Simulation summary

[CHGNet 0.3.0 (machine-learned potential)] M-type LuTaO₄, -1% biaxial strain in the (010) plane: volume = 11.9 Å³/atom [measured: unstrained LuTaO4 (P2/c): volume = 11.92 Å³/atom (diffraction)]